Formula  Space group  System  Functional  Remark  Result  measured
K4AuCuAs2  C2/m  -  HSE06  -  calculated E_gap 1.72 eV  -
YScCu2O2TeSe  Imm2  -  PBEsol  -  energy of mixing ΔE_mix (reference states: YScCu2O2Se2 and YScCu2O2Te2, both in space group P4mm) 10.13 meV/atom  -
MgCdHgS3  Cm  neutral cadmium on the magnesium site (Cd_Mg) (site 2 of 2), 24-atom cell, from the pure elements  r2SCAN  -  defect formation energy 1.67 eV  -
rhombohedral CrCl3  -  freestanding sheet, 1 layer  rev-vdW-DF2  -  calculated E_gap 1.77 eV  CrCl3 (2D monolayer of edge-sharing CrCl6 octahedra, R-3): band gap = 2.68 eV (monolayer, film, 4.3 K, scanning tunnelling spectroscopy)
Ti5In4  I4/mmm  (110)-oriented surface, 7.1 Å film  HSE06  doubtful: it includes the strain energy of another functional's geometry  surface energy γ 1.84 J/m²  -
ScTaS4  P2/m  sheet, 3 layers  rev-vdW-DF2  -  cleavage energy E_cl 0.37 J/m²  -
Sr2Zn2As3  C2/m  substitutional silver on the zinc site (Ag_Zn) (site 1 of 2), 1 in 12  optB88-vdW  doubtful: it includes the strain energy of another functional's geometry  substitutional energy 0.61 eV  -
TiSn2Pt2Se10  C2/m  -  rev-vdW-DF2  -  calculated E_gap 0.00 eV  -